DFT results

Ge1 Mo3 Si5 [Cm] | PET-OMat-S (machine-learned potential) (remark: without LO-TO splitting) | top optical phonon 412 cm-1
cubic HfO2 [Fm-3m] | GGA-PBEsol | hole mass (harmonic mean over directions) 0.714 m_e | shear modulus (Hill average) 122.3 GPa | Young's modulus (Hill average) 319.1 GPa | elastic constant C11 611.4 GPa | elastic constant C12 101.6 GPa; vs observed: HfO2 (P21/c): shear modulus 109.2 GPa (powder, sonic resonance at room temperature); HfO2 (monoclinic, P21/c): Young's modulus 240 GPa (298 K)
B1 Mn1 Nb1 [P-62m] | GGA-PBE (remark: doubtful) | density of states within about 0.2 eV of the Fermi level 0.413 states/eV per atom
SnGe4Te5 [Cm], +1.2% biaxial strain in the (001) plane | r²SCAN (remark: doubtful) | mean electron mass 0.20 m_e
tridymite-type aluminum phosphate [P6₃mc], under biaxial strain of +1.2% in the (0001) plane | GGA-PBE | volume 18.1 Å³/atom; vs observed: unstrained AlPO4 (P3221): volume 12.88 Å³/atom (298 K, diffraction)
Ag1 Au1 Bi2 K4 [C2/m], under biaxial strain of -1% in the (100) plane | HSE06@PBE | computed smallest direct gap 1.717 eV
ordered Mg₀.₁₂₅Zn₀.₈₇₅Te [Pm] | GGA-PBE (remark: doubtful: it includes the strain energy of another functional's geometry) | energy of formation -0.49 eV/atom
Rb2Pd3Se4 [Fddd], +1% uniaxial strain along [010], other dimensions held | HSE | computed smallest direct gap 1.890 eV
Co1 Ni1 Si4 [P4/mmm] | r²SCAN | volume 12.6 Å³/atom
Ag2 C1 O7 Si1 Sn1 [P2₁/m] | r²SCAN (remark: doubtful: it includes the strain energy of another functional's geometry) | energy of formation -1.61 eV/atom
Al4 Bi1 Sb3 [P-4m2] | GGA-PBE | bulk modulus 47 GPa
N2 O6 Zn1 [Pa-3], uniaxial [111] strain of -1.5% | PET-MAD-S 1.6+D3(BJ) (machine-learned potential) | volume 11.4 Å³/atom